DFT-PBEsol run on lithium tantalum oxide Li7TaO6 (R3), Se_O defect (6-fold site), 1 of 24 replaced (remark: doubtful: the cell isn't fully relaxed) finished: theoretical largest spacing between adjacent energy levels near the Fermi level = 3.396 eV, theoretical E_LUMO − E_HOMO = 3.396 eV
DFT-HSE06 run on SrZrGeO5 (C2/c), Bi substituting for Zr, 1 in 4 finished: theoretical largest spacing between adjacent energy levels near the Fermi level = 2.462 eV, theoretical E_LUMO − E_HOMO = 1.234 eV, total magnetization of the cell = 1 μB, largest local magnetic moment (spin contribution) = 0.214 μB
HISS run on iron aluminum silicide Fe3Al2Si3 (P-1) finished: theoretical largest spacing between adjacent energy levels near the Fermi level = 1.198 eV, theoretical E_LUMO − E_HOMO = 1.198 eV; vs observed: band gap = 0.18 eV (polycrystal, Arrhenius plot of resistivity)
revM11 run on barium gold oxide BaAu2O2 (I41/amd), neutral H_i defect, supercell of 30 atoms (remark: doubtful: a hybrid seldom loses a moment, so this one has probably kept a false state from its start) finished: theoretical largest spacing between adjacent energy levels near the Fermi level = 2.017 eV, theoretical E_LUMO − E_HOMO = 0.000 eV, total magnetization of the cell = 0.000 μB, largest local magnetic moment (spin contribution) = 0.000 μB
DFT-PBEsol run on FrRb2Ag3As2 (R-3m), neutral F interstitial, 32-atom cell finished: theoretical largest spacing between adjacent energy levels near the Fermi level = 0.646 eV, theoretical E_LUMO − E_HOMO = 0.000 eV
DFT-HSE06 run on Ge8S3Se4Te (Cm), Sb_Se defect (site 2 of 4), 1 of 12 replaced finished: theoretical largest spacing between adjacent energy levels near the Fermi level = 0.368 eV, theoretical E_LUMO − E_HOMO = 0.000 eV
DFT-r2SCAN run on NaC4N3 (P-1) finished: theoretical largest spacing between adjacent energy levels near the Fermi level = 3.982 eV, theoretical E_LUMO − E_HOMO = 3.982 eV
HISS run on delafossite CuGaO2 (R-3m), Nb substituting for Ga, 25% Nb (remark: doubtful: the cells may differ in a second way, such as a distortion that only some of them made, so their differences needn't come from the stated change) finished: theoretical largest spacing between adjacent energy levels near the Fermi level = 1.344 eV, theoretical E_LUMO − E_HOMO = 1.192 eV; vs observed: undoped CuGaO2 (R-3m): band gap = 2.55 eV (powder, optical absorption)
DD-RSH-CAM run on rhombohedral Al4C3 finished: theoretical largest spacing between adjacent energy levels near the Fermi level = 2.313 eV, theoretical E_LUMO − E_HOMO = 2.313 eV; vs observed: band gap = 2.3 eV (single crystal, optical absorption)
DFT-PBEsol run on hexagonal LiMnBO3, Zn_Li defect, 1 of 6 replaced (remark: not the ground state; doubtful: the moment doesn't fit the electron count, so bands are partly filled on this k-mesh) finished: theoretical largest spacing between adjacent energy levels near the Fermi level = 0.934 eV, theoretical E_LUMO − E_HOMO = 0.000 eV
GW (G0W0@r2SCAN) run on tin oxide Sn3O4 (P21/c) finished: theoretical largest spacing between adjacent energy levels near the Fermi level = 2.736 eV, theoretical E_LUMO − E_HOMO = 2.736 eV; vs observed: Sn3O4 (P21/c): band gap = 2.46 eV (powder, nanostructure, UV-vis diffuse reflectance)
DFT-HSE06 run on Al8PAs3Sb4 (Pm), In_Al defect (site 7 of 8), 1 of 16 replaced finished: theoretical largest spacing between adjacent energy levels near the Fermi level = 1.206 eV, theoretical E_LUMO − E_HOMO = 1.206 eV
DFT-HSE06 run on Ga8P3As5 (P2), neutral Ga_As defect (site 2 of 3), supercell of 32 atoms (remark: doubtful: a hybrid seldom loses a moment, so this one has probably kept a false state from its start) finished: theoretical largest spacing between adjacent energy levels near the Fermi level = 1.186 eV, theoretical E_LUMO − E_HOMO = 0.000 eV, total magnetization of the cell = 0.000 μB, largest local magnetic moment (spin contribution) = 0.000 μB
r2SCAN+D4 run on cadmium mercury selenide Cd5HgSe6 (Cm), Al_Cd defect (site 4 of 5), 1 of 15 replaced finished: theoretical largest spacing between adjacent energy levels near the Fermi level = 0.768 eV, theoretical E_LUMO − E_HOMO = 0.000 eV
DFT-HSE06 run on Ga2PAs (Pm), Sn_P defect (site 1 of 4), 1 of 8 replaced finished: theoretical largest spacing between adjacent energy levels near the Fermi level = 0.652 eV, theoretical E_LUMO − E_HOMO = 0.000 eV; vs observed: undoped GaP0.5As0.5 (alloy, F-43m): band gap = 2.05 eV
revM06 run on Mg2AgAlTe4 (I-42m), S substituting for Te, 1 in 20 finished: theoretical largest spacing between adjacent energy levels near the Fermi level = 4.260 eV, theoretical E_LUMO − E_HOMO = 4.260 eV
DFT-HSE06 run on Pb5SnS2Te4 (Pm) finished: theoretical largest spacing between adjacent energy levels near the Fermi level = 0.834 eV, theoretical E_LUMO − E_HOMO = 0.834 eV
DFT-HSE06 run on barium lanthanum ruthenium oxide Ba2LaRuO6 (R-3), Ge_Ru defect, 1 of 4 replaced (remark: not the ground state) finished: theoretical largest spacing between adjacent energy levels near the Fermi level = 1.694 eV, theoretical E_LUMO − E_HOMO = 0.000 eV, total magnetization of the cell = 8 μB, largest local magnetic moment (spin contribution) = 1.989 μB
DFT-PBEsol run on wolframite-type MgMoO4, Cd_Mo defect, 1 of 4 replaced (remark: doubtful) finished: theoretical largest spacing between adjacent energy levels near the Fermi level = 1.809 eV; vs observed: MgMoO4 (C2/m): optical gap = 4.97 eV (the energy at which the edge's Urbach tails converge, from 100 to 500 K, by optical absorption, on a single crystal)
DD-PBE0 run on ZnSiO3 (Ibam), V substituting for Zn, 1 in 8 (remark: doubtful) finished: theoretical largest spacing between adjacent energy levels near the Fermi level = 3.826 eV
PBEsol+D3(BJ) run on Ca2GeS4 (Ama2), Ga_Ge defect, 1 of 4 replaced finished: theoretical largest spacing between adjacent energy levels near the Fermi level = 2.518 eV, theoretical E_LUMO − E_HOMO = 0.000 eV
DFT-HSE06 run on Sn2GeSi9 (P1), Al_Sn defect (next to 2 Ge and 2 Si), 1 of 4 replaced finished: theoretical largest spacing between adjacent energy levels near the Fermi level = 0.278 eV, theoretical E_LUMO − E_HOMO = 0.000 eV
HISS run on Cu3Ga3Se2Te4 (Cc) finished: theoretical largest spacing between adjacent energy levels near the Fermi level = 1.438 eV, theoretical E_LUMO − E_HOMO = 1.438 eV
DFT-HSE06 run on Y4N2STe2 (C2/m), neutral V_Te defect, supercell of 27 atoms (remark: doubtful: the moment doesn't fit the electron count, so bands are partly filled on this k-mesh) finished: theoretical largest spacing between adjacent energy levels near the Fermi level = 1.029 eV, theoretical E_LUMO − E_HOMO = 0.000 eV, total magnetization of the cell = 1 μB, largest local magnetic moment (spin contribution) = 0.044 μB
r2SCAN+rVV10 run on cadmium zinc sulfide Cd3ZnS4 (Cc), neutral H_i defect, supercell of 32 atoms finished: theoretical largest spacing between adjacent energy levels near the Fermi level = 1.599 eV, theoretical E_LUMO − E_HOMO = 0.000 eV
RS-DDH run on O1-NiO2 (P-3m1), Zn_Ni defect, doped with 16.7% zinc (remark: doubtful) finished: theoretical largest spacing between adjacent energy levels near the Fermi level = 0.787 eV
RS-DDH run on CaH4SeO6 (C2/c) finished: theoretical largest spacing between adjacent energy levels near the Fermi level = 8.163 eV, theoretical E_LUMO − E_HOMO = 8.163 eV
DFT-HSE06 run on calcium manganese iodide Ca2MnI6, neutral V_I defect in a sheet, supercell of 36 atoms finished: theoretical largest spacing between adjacent energy levels near the Fermi level = 3.426 eV, total magnetization of the cell = 19 μB, largest local magnetic moment (spin contribution) = 4.529 μB
DFT-HSE06 run on magnesium zinc oxide MgZn6O7 (R3m), neutral H_i defect, supercell of 42 atoms (remark: doubtful: the k-mesh, or the interpolation on it, may be too coarse) finished: theoretical largest spacing between adjacent energy levels near the Fermi level = 1.437 eV
LAK run on Sn3Bi12S19Cl2 (P31m), large pair separation finished: theoretical largest spacing between adjacent energy levels near the Fermi level = 1.091 eV, theoretical E_LUMO − E_HOMO = 0.000 eV
evGW@r2SCAN run on SrAsH (R3m) finished: theoretical largest spacing between adjacent energy levels near the Fermi level = 1.771 eV, theoretical E_LUMO − E_HOMO = 1.771 eV
DFT-HSE06 run on Ga6Al2P5As3 (Pm), neutral P_i defect, supercell of 32 atoms finished: theoretical largest spacing between adjacent energy levels near the Fermi level = 0.553 eV, theoretical E_LUMO − E_HOMO = 0.000 eV